DFT results

| crystal | symmetry | method | shear modulus of elasticity [GPa] | Young's modulus of elasticity [GPa] | lateral contraction ratio ν | calculated density [g/cm³] | bulk modulus (K) [GPa] | universal anisotropy index A^U | lab value |
|---|---|---|---|---|---|---|---|---|---|
| BaDy2MnO5 | Pnma | r2SCAN+U | 67.3 | 173 | 0.29 | 7.81 | 134 | 0.45 | - |
| La5NS4 | R-3m, No. 166 | r²SCAN | 44.7 | 115 | 0.29 | 5.80 | 91.0 | 1.2 | - |
| titanium gold tin nitride Ti4AuSnN2 | P-6m2, No. 187 | r²SCAN | 83.3 | 215 | 0.29 | 8.05 | 173 | 0.05 | - |
| Ta6NbAl intermetallic | Pm-3, No. 200 | r²SCAN | 73.0 | 194 | 0.33 | 14 | 192 | 0.03 | - |
| lithium tantalum oxide Li5TaO5 | C2/c, No. 15 | r²SCAN | 47.6 | 120 | 0.26 | 4.34 | 81.7 | 0.74 | - |
| Y2CoRhGa4 intermetallic | Amm2, No. 38 | r²SCAN | 28.0 | 76.7 | 0.37 | 7.25 | 94.8 | 4.2 | - |
| Sc3Ag2Zn intermetallic | P4/mmm, No. 123 | r²SCAN | 38.8 | 101 | 0.31 | 5.93 | 86.6 | 1.1 | - |
| PdCu6Au | P4/mmm | r²SCAN | 59.7 | 160 | 0.34 | 11.2 | 166 | 1.1 | - |
| ordered Sb2Se1.5S1.5 | P2_1/m, No. 11 | r2SCAN+rVV10 | 14.3 | 36.4 | 0.28 | 5.16 | 24.1 | 2.4 | - |
| indium telluride InTe5 | Cm, No. 8 | r2SCAN+rVV10 | 5.1 | 14.6 | 0.44 | 6.66 | 38.6 | 2.1 | - |
| BaH2SiP4O14 | P-1, No. 2 | r²SCAN | 37.0 | 91.5 | 0.24 | 3.32 | 51.0 | 1.8 | - |
| WMo2Al8 intermetallic | C2/m, No. 12 | r²SCAN | 117 | 281 | 0.20 | 5.99 | 157 | 0.28 | - |
| ZrPd4Au4 intermetallic | I4/mmm, No. 139 | r²SCAN | 54.1 | 147 | 0.35 | 14.5 | 166 | 0.56 | - |
| magnesium manganese selenide Mg4MnSe5 | Cm, No. 8 | r2SCAN+rVV10 | 16.5 | 44.8 | 0.36 | 3.52 | 51.7 | 1.2 | - |
| VMn2Co | Fm-3m | r²SCAN | 75.7 | 193 | 0.28 | 7.31 | 145 | 0.12 | - |
| ordered Sn2.5Ge0.5Sb2 | I4/mmm, No. 139 | r2SCAN+rVV10 | 29.8 | 76.9 | 0.29 | 6.97 | 61.5 | 1.9 | - |
| Sc3RuIr2Ge3 | Amm2 | r²SCAN | 92.1 | 234 | 0.27 | 9.47 | 170 | 0.11 | - |
| Ti3Cu4In2 intermetallic | P-3m1, No. 164 | r²SCAN | 56.9 | 148 | 0.30 | 7.59 | 125 | 1.6 | - |
| Ti2InSb3 | P-4m2 | r²SCAN | 51.4 | 129 | 0.25 | 7.26 | 87.0 | 0.53 | - |
| gold ruthenium fluoride Au2RuF8 | P-1, No. 2 | r2SCAN+rVV10 | 11.5 | 30.5 | 0.33 | 6.84 | 27.3 | 3.2 | - |
| BaNi4In6 intermetallic | I-42m, No. 121 | r²SCAN | 47.3 | 119 | 0.26 | 7.91 | 81.6 | 0.12 | - |
| NaCl-type gadolinium monosulfide | - | r²SCAN | 47.8 | 123 | 0.28 | 7.20 | 94.5 | 2.7 | density 7.26 g/cm³ (cubic), bulk modulus 120 GPa |
| Zr2TiRu3 intermetallic | P4/mmm, No. 123 | r²SCAN | 92.6 | 241 | 0.30 | 9.03 | 202 | 0.48 | - |
| rutile rhodium dioxide | - | r²SCAN | 87.8 | 236 | 0.35 | 7.18 | 251 | 6.5 | density 7.2 g/cm³ |